Simulation summary

orthorhombic ZrAs2 [Pnma, No. 62] by PET-MAD-S 1.6 (machine-learned potential) => volume 19.3 Å³ per atom [experiment: volume = 18.87 Å³/atom (diffraction)]
cubic ZnIn2S4 [Fd-3m, No. 227] by DFT (LDA) => theoretical band gap 1.31 eV [experiment: band gap = 2.4 eV (spinel, 80 K, photoluminescence and resonant Raman)]
monoclinic Ge3SiO8 [C2, No. 5], +1% equibiaxial strain in (001) by DFT-r2SCAN => mean electron effective mass 0.50 electron masses
fluorite-type Al2Cu by DFT-PBE => lowest optical phonon at the zone centre (negative if imaginary) 255.1 cm⁻¹
trigonal InGa2N3 [P3m1, No. 156] by DFT-r2SCAN => theoretical band gap 0.55 eV
orthorhombic TaNbCN [Pmm2, No. 25], -1.2% equibiaxial strain in (010) by DFT-PBEsol => lowest optical phonon at the zone centre (negative if imaginary) 171.3 cm⁻¹
monoclinic Zr4S2SeTe5 [Pm, No. 6], in the Mo4S2SeTe5 lattice by rev-vdW-DF2 => mean distance to the nearest neighbour 2.670 Å, mean distance from the Zr site to its 6 nearest neighbours 2.770 Å
tetragonal CaAl2HfO6 [I-42m, No. 121] by mBJ => theoretical smallest direct gap 4.736 eV
tetragonal AlPO4 [I-4, No. 82] by PBE+D3 => hole mass (harmonic mean over directions) 4.094 m_e
In4Al2P5As [Pmm2], on the lattice of Ga4Al2P5As by DFT-r2SCAN => theoretical smallest direct gap 1.828 eV
B2 CdAg by PBE+D3 => theoretical band gap 0.00 eV [experiment: band gap = 0 eV (metallic, no gap)]
orthorhombic Ta3Mo5 [Pmmm, No. 47] by BLYP (remark: doubtful: it includes the strain energy of another functional's geometry) => formation energy -0.10 eV per atom